Calculated properties

LAK predicts that Sc4GaAs5 in Imm2 has a computed band gap of 1.66 eV.
DD-RSH-CAM gives stannite Cu2ZnSiTe4 in I-42m (at 3 GPa) a computed smallest direct gap of 1.413 eV. Experiment gives Cu2ZnSiTe4 (stannite, I-42m) at ambient pressure a band gap of 1.47 eV (300 K, direct).
WC predicts that CsNaHgTe2 in I-4m2, No. 119 (remark: without LO-TO splitting) has a top optical phonon of 199 cm⁻¹.
PET-OMAD-S (machine-learned potential) gives CaS2 in I4/mcm, No. 140 a bulk modulus of 57 GPa.
DFT-LDA predicts that BaS3 in P-42_1m, No. 113 has a volume of 23.0 Å³ per atom. In experiments on BaS3 (P21212), the volume is 24.16 Å³/atom (diffraction).
PET-OMat-S (machine-learned potential) gives MgCdHgSe3 in P3m1, No. 156 a bulk modulus of 44 GPa.
MS2 gives HfSi3CGe3 in R3m, No. 160 a computed smallest direct gap of 1.290 eV.
r2SCAN meta-GGA gives In2TeS in R3m a density of 6.010 g/cm³, a mean distance to the nearest neighbour of 2.892 Å, a lattice constant a of 4.111 Å, a lattice constant c of 22.05 Å and a mean distance from the In site to its 3 nearest neighbours of 2.912 Å.
HSE06 hybrid DFT gives Ti2ZnAl3 in P6_3/mmc, No. 194 (constrained to the Sc2ZnAl3 lattice) a computed band gap of 0.00 eV.
HSE06+D3(BJ) gives CN2OS2 in P2_12_12_1, No. 19 (under 4 GPa pressure) a computed smallest direct gap of 3.375 eV.
DFT (PBEsol) gives Fr2MnI2Cl4 in I4/mmm a net moment of 0.33 μB per atom.
EV93 gives Li4H2O2BrCl in Pm, No. 6 (remark: doubtful) a hole mass (harmonic mean over directions) of 0.752 m_e.